| compound | space group | system | functional | remark | result | expt. |
|---|---|---|---|---|---|---|
| Mg2CdHg2Te5 | F222 | - | CAM-B3LYP | - | calculated Eg 3.83 eV | - |
| Pb5HgSe6 | C2/m | +1.5% isotropic strain within the (001) plane | GFN1-xTB (tight binding) | - | V/N 25.8 Å³/atom | - |
| Mn2Co3Sn | P-3m1 | - | r²SCAN | - | magnetic moment 1.55 Bohr magnetons per atom | - |
| MnPt7 | I4/mmm | - | OFR2 | - | magnetic moment 0.57 Bohr magnetons per atom | - |
| FeI3 | P-31m | - | rVV10 | doubtful | V/N 32.1 Å³/atom | - |
| smithsonite (ZnCO3) | - | - | PBEsol | - | V/N 9.3 Å³/atom | volume 9.39 Å³/atom (diffraction) |
| Ba2ZrPbO6 | P4/mmm | - | PBEsol | - | V/N 15.1 Å³/atom | - |
| Hf3CdC | Cmcm | in the Hf3AlC lattice | HSE06 | - | N(E) within ~0.2 eV of EF 0.372 states/eV per atom | - |
| high-temperature cubic Ni3Sn | - | - | PBEsol | - | V/N 12.5 Å³/atom | volume 13.37 Å³/atom (diffraction) |
| In5MnPt6 | Immm | - | optB88-vdW | - | N(E) within ~0.4 eV of EF 0.416 states/eV per atom; spin polarisation of the electronic states near the Fermi level -6.55 %; maximum spin magnetic moment on a single atom 3.879 μ_B | - |
| ZrC12 | Fm-3m | - | SevenNet-0 (machine-learned potential) | - | elastic constant C11 659.3 GPa; elastic constant C12 108.9 GPa; elastic constant C44 -66.13 GPa | - |
| PuGe3 | Pm-3m | - | PBEsol | not the ground state | V/N 18.3 Å³/atom | - |
| LaFeIrSi2 | F222 | F222 configuration | PBEsol | - | ΔHf -0.88 eV/atom | - |
| Fe3Sn | Pm-3n | - | LAK | - | calculated Eg 0.00 eV | - |
| Ni3Sn2Sb | Cmcm | - | HSE06 | doubtful: it includes the strain energy of another functional's geometry | ΔHf -0.33 eV/atom | - |
| ZrZnPbAl | Pmmm | -1.6% isotropic strain within the (001) plane | GAM | - | N(E) within ~0.2 eV of EF 0.433 states/eV per atom; elastic strain energy 4.997 meV/atom; ⟨σ∥⟩ (tension positive) -2.490 GPa | - |
| C6H12N2O8 | P-1 | at 2 GPa | HSE06+D3 | - | calculated Eg 5.70 eV | - |
| moganite (SiO2) | C2/c | -1.5% uniaxial strain along [100] | BKS (force field) | - | V/N 12.0 Å³/atom | unstrained SiO2 (C2/c): volume 12.67 Å³/atom (298 K, diffraction) |
| β-Tl | - | - | r²SCAN | - | calculated Eg 0.00 eV | Tl (hexagonal): band gap 0 eV (metallic, no gap) |
| Mg2AgAu3Cu10 | Cm | - | PET-MAD-S 1.6 (machine-learned potential) | - | K0 110 GPa | - |
| ZnAs2F12 | P-1 | - | HSE06+BSE | - | binding energy Eb of the lowest-energy direct exciton 2.589 eV; optical gap (lowest bright exciton) 5.136 eV; refractive index at 589 nm including excitonic effects 1.554 | - |
| BaLuP2O8 | P-3m1 | - | HSE03+SOC | - | calculated Eg 0.00 eV | - |
| BaMgAg2Al | I-4m2 | -0.5% uniaxial strain along [110] | r²SCAN | - | V/N 25.0 Å³/atom | - |
| Al6N5P | R3 | - | PET-OMAD-S (machine-learned potential) | - | V/N 11.8 Å³/atom | - |